Computed values

With r2SCAN+D3(BJ), we obtain for a 2D form of As1 Cu1 O2 [P-1, #2] (thickness of 2 layers) an EA of 2.82 eV.

With hybrid DFT (HSE06), we obtain for neutral F_i in Ag1 F1 [P63/mmc, #194] (36 atoms/cell) a computed E_LUMO − E_HOMO of 0.000 eV.

Calculations on the (110) surface of Ta3Ru2Al [P4/mmm] (6.3 Å film) with SevenNet-l3i5 (machine-learned potential) yield a specific surface energy of 1.83 J m-2.

With DFT (r2SCAN), we obtain for neutral Mg_i in Mg1 Y1 Zn4 [P6/mmm, #191] (36-atom cell, μi = μi(pure element)) a formation enthalpy of 1.21 eV.

Calculations on Ge1 P1 Te3 [P21/m, #11] with hybrid DFT (HSE06) (remark: doubtful: it includes the strain energy of another functional's geometry) yield an E_form of 0.12 eV/atom.

Calculations on Zn_Au (site 2 of 5) in Au15 Pt1 [P-6m2, #187] (6.67% Zn-doped) with DFT-LDA yield a N(E) within ~0.4 eV of EF of 0.290 states/eV per atom.

Calculations on Si_Al in ordered In0.5Al0.5As [P3m1, #156] (1 of 9 replaced) with PET-OMAD-S+D3(BJ) (machine-learned potential) yield a ΔE_sub of 1.05 eV.

Calculations on Te_Se in ordered CdS0.5Se0.5 [P-4m2, #115] (1 of 8 replaced) with hybrid DFT (HSE06) yield a computed max. energy gap near EF of 1.588 eV and a computed E_LUMO − E_HOMO of 1.588 eV.

Calculations on neutral Ca_La in Al1 Ca2 La1 N1 [P4/mmm, #123] (30-atom cell, μi = μi(pure element)) with DFT (r2SCAN) yield a formation enthalpy of 0.59 eV.

Calculations on the (110) surface of InGaAsSb [P2221] (13.0 Å film) with PBEsol+D3(BJ) yield a computed Eg of 0.59 eV.

Calculations on neutral Vac_Se (5-fold site) in La3 Sc1 Se8 Sr3 [R-3m, #166] (30-atom cell, μi = μi(pure element)) with OFR2 (remark: doubtful: it includes the strain energy of another functional's geometry) yield a formation enthalpy of 4.84 eV.

With r2SCAN+rVV10, we obtain for C2 Ge2 Si3 [R3m, #160] a N(E) within ~0.4 eV of EF of 0.141 states/eV per atom.

With r2SCAN+D4+SOC, we obtain for Sb2SSeTe [C2/m] a computed Eg of 0.16 eV.

Calculations on a 2D form of Pt1 S6 Sn1 Ti1 [R3, #146] (thickness of 3 layers) with HSE06+D3 (remark: doubtful: the cells may differ in a second way, such as a distortion that only some of them made, so their differences needn't come from the stated change) yield a VBM depth below vacuum of 7.01 eV.

With MACE-MPA-0 (machine-learned potential), we obtain for Ba1 Nb2 O8 Sn1 [C2/m, #12] a Hill-averaged shear modulus GH of 25.12 GPa, a Young's modulus E in the Hill approximation of 64.07 GPa, a Poisson's ratio (Hill) of 0.275, a vL (polycrystal) of 4.313 km/s, a transverse elastic wave velocity in the polycrystal of 2.403 km/s and an elastic Debye temperature θD of 303.3 K.

Calculations on the (11-20) facet of ordered ScSe0.5S0.5 [R3m, #160] (thickness t = 7.3 Å) with WC yield a N(E) within ~0.2 eV of EF of 0.705 states/eV per atom.

Calculations on Al3 Pt1 W2 [R-3m, #166] with WC yield a N(E) within ~0.4 eV of EF of 0.403 states/eV per atom.

With r2SCAN+SOC, we obtain for Hg_Au (next to 2 In, 4 Mg and 3 Y) in Au3 In1 Mg2 Y3 [Cm, #8] (1 of 9 replaced) a N(E) within ~0.4 eV of EF of 0.576 states/eV per atom.

Calculations on a slab model of the (110) surface of Ca1 Mg1 Y2 (thickness ≈ 8 Å, indices referred to the ordered cell, Sr substituted for the outermost Ca) with DFT (r2SCAN) yield an electron work function of 2.87 eV.

With PET-OMat-S (machine-learned potential), we obtain for Fe1 Pd4 Pt4 [I4/mmm, #139] an elastic constant C44 of 81.93 GPa, a Poisson's ratio (Hill) of 0.325, a vL (polycrystal) of 3.919 km/s, a transverse elastic wave velocity in the polycrystal of 1.994 km/s and an elastic Debye temperature θD of 269.0 K.

As measured, Co1 Pt1 (P4/mmm) has a saturation moment per atom of 1.2 μB (magnetization). With HISS, we obtain for Co1 Pt1 [P-1, #2] a total magnetic moment per atom of 1.26 Bohr magnetons per atom.

With OFR2, we obtain for Ca1 Cu2 O3 [Pmmn, #59] a N(E) within ~0.4 eV of EF of 0.277 states/eV per atom.

Calculations on the (0001) facet of Pt1 Sn6 Sr2 [P-3m1, #164] (thickness t = 12.0 Å) with DFT (r2SCAN) yield a mean nearest-neighbour distance of 2.891 Å, a separation of the film's two opposite outermost atomic planes of 9.471 Å and a minimum distance between any two atoms of 2.678 Å.

Calculations on Ba1 Fe2 O8 P2 [R-3, #148] with CHGNet 0.3.0 (machine-learned potential) yield a Hill-averaged shear modulus GH of 21.65 GPa, a Young's modulus E in the Hill approximation of 56.42 GPa, an elastic constant C11 of 110.4 GPa, an elastic constant C12 of 59.25 GPa, an elastic constant C13 of 31.41 GPa and an elastic constant C33 of 40.65 GPa.

Calculations on the (101) facet of Mg1 N2 Zr1 [I41/amd, #141] (thickness t = 12.0 Å) with HISS yield a VBM depth below vacuum of 5.22 eV.

With mBEEF, we obtain for Mg8Ru3RhIr2Au2 [Pm] (remark: doubtful: the average over energy may be far from the value at the Fermi level itself, and can even change the other way) a N(E) within ~0.4 eV of EF of 0.761 states/eV per atom.

With r2SCAN+D3(BJ), we obtain for neutral Vac_Bi (site 1 of 2) in Bi1 Te2 [C2/m, #12] (36 atoms/cell) a computed max. energy gap near EF of 0.435 eV and a computed E_LUMO − E_HOMO of 0.000 eV.

Calculations on neutral F_i in Cd1 O3 Sn1 [R3c, #161] (40 atoms/cell) with r2SCAN-L yield a net μ_spin per cell of 1 Bohr magnetons and a highest spin moment of any atom of 0.486 Bohr magnetons.

With DFT (r2SCAN), we obtain for the (110) facet of Al1 Ir1 Mn1 Nb1 [F-43m, #216] (thickness t = 4.3 Å) a highest spin moment of any atom of 4.224 Bohr magnetons.

With OFR2, we obtain for C1 Co1 Pd1 Y2 [C2/m, #12] a N(E) within ~0.4 eV of EF of 0.494 states/eV per atom.

Calculations on Zr2Pd4ZnAl [P-3m1] with DFT (PBEsol) yield an average volume per atom of 16.7 A^3/atom.

With MEAM (force field), we obtain for the (0001) surface of Co4Ni3 [P63/m] (9.9 Å film) a specific surface energy of 1.70 J m-2.